## Al3Fe3Mn2 (space group Immm)
r²SCAN results
volumetric mass density: 5.66 g/cc
energy above the convex hull of competing phases: 63 meV/atom
cohesive energy Ec: 4.10 eV per atom
density of states at the Fermi level: 0.48 per eV per atom

## La2ScSi2 (space group P4/mbm)
r²SCAN+rVV10 results
shear modulus G: 49 GPa
Young's modulus: 120 GPa

## Nb4FeS8 (0001) surface (space group P63/mmc)
RPBE results
DFT (RPBE) adsorption energy for O*: 1.29 eV
E_ads of CO (RPBE): -1.07 eV
RPBE adsorption energy of O relative to that of CO: 2.36 eV

## Mo3Hf2Si4 (space group P41212)
r²SCAN results
theoretical E_gap: 0.00 eV

## WTi7N8 (space group Fm-3m)
r²SCAN+rVV10 results
compression modulus: 314 GPa

## AlB2-type TaB2 (space group P6/mmm)
PBEsol results
shear modulus G: 211 GPa
Young's modulus: 520 GPa
experiment: shear modulus 228 GPa (powder), Young's modulus 550 GPa

## ZrY4N5 (001) surface (space group I4/m)
r²SCAN results
WF: 1.80 eV

## NiTc (space group P4/mmm)
r²SCAN results
net magnetization: 0.00 Bohr magnetons per atom

## potassium tellurate(VI) (space group Cmce)
r²SCAN results
volumetric mass density: 4.32 g/cc
cohesive energy Ec: 3.73 eV per atom

## barium metagermanate (space group P212121)
HSE06 results
volume: 17.2 Å³ per atom

## CrNi2B4 (space group Immm), (001) surface
r²SCAN results
remark: on (001), S next to Ni, H to B
H2S dissociated-state energy with the fragments next to each other (r2SCAN meta-GGA): -0.91 eV

## InSc2S4 (100) surface (space group Fd-3m), alt. termination
r²SCAN results
surface formation energy: 0.42 J/m²

## L21 Zn2AuCu (110) surface
r²SCAN results
adsorption energy of the undissociated H2O molecule with the r²SCAN meta-GGA: -0.37 eV

## Tl2B2Se7 (11-1) surface (space group C2/c)
r²SCAN results
surface formation energy: 0.09 J/m²

## CoBi17Y6O36 (011) surface (space group P1)
r²SCAN results
surface formation energy: 0.50 J/m²

## LiSbO2 (space group C2/c)
DD-r²SCANH with spin-orbit coupling results
theoretical E_gap: 3.85 eV

## In3Ag3Mg (space group R3m)
r²SCAN results
volumetric mass density: 7.76 g/cc
energy above the convex hull of competing phases: 47 meV/atom
cohesive energy Ec: 2.57 eV per atom
density of states at the Fermi level: 0.28 per eV per atom

## MgNbO4 (space group P-1)
G0W0@r²SCAN results
theoretical G₀W₀ gap: 5.29 eV

## Pt3Cu (space group Cmmm), interstitial B
r²SCAN results
binding energy of a single interstitial B atom: 0.10 eV
lattice volume expansion due to a single boron interstitial: 10.1 Å3
difference in total cell magnetic moment (with minus without one interstitial B atom): 0.00 μ_B

## HgCuAgSiSe4 (space group I-4), Na(Hg) center
the study of a defect (r²SCAN, against HSE06's band edges) results
formation energy of the defect with the Fermi level at mid-gap, under growth conditions that favour it: 0.48 eV

## Ti2YO5 (space group Pmn21)
r²SCAN+U results
volumetric mass density: 4.30 g/cc
energy above the convex hull of competing phases: 71 meV/atom

## SbB3O6 (20-1) surface (space group C2)
r²SCAN+rVV10 results
EA (semi-local DFT): 3.52 eV
ionisation energy I at the semilocal level: 7.86 eV

## PtTe (space group R-3m)
r²SCAN+D4 results
compression modulus: 65 GPa

## Ce2(CN2)3 (space group C2/m)
r²SCAN results
remark: the magnetic order is undecided
largest atomic magnetic moment: 0.95 μ_B
Js: 0.15 T

## tetragonal perovskite strontium hafnium oxide, Li(i) center
a hydrogen-like model (on r²SCAN's band mass) results
remark: a hydrogen-like estimate
donor ionization energy: 0.01 eV
depth ΔE of the deepest defect level from the closer of Ec and Ev: 0.01 eV

## Mg2SeS (space group I-42d)
r²SCAN results
net magnetization: 0.00 Bohr magnetons per atom

## AlLaTeO6 (space group P312)
r²SCAN results
compression modulus: 150 GPa

## Mg2GeSiN4 (space group I-4)
r²SCAN results
compression modulus: 175 GPa

## Fe3Mg4CaP16O48 (space group P-1)
r²SCAN+U results
formation energy from the elements: -2.55 eV per atom

## HeMo54 (space group P-4m2), no spin
r²SCAN results
formation energy from the elements: 0.10 eV per atom

## Er3TlTe2 (space group Immm)
r²SCAN+rVV10 results
E_form of the lowest-energy stoichiometric antisite pair: 0.57 eV

## Ba4Cu2Sc2O9 (space group Fmmm)
r²SCAN results
shear modulus G: 48 GPa
Young's modulus: 124 GPa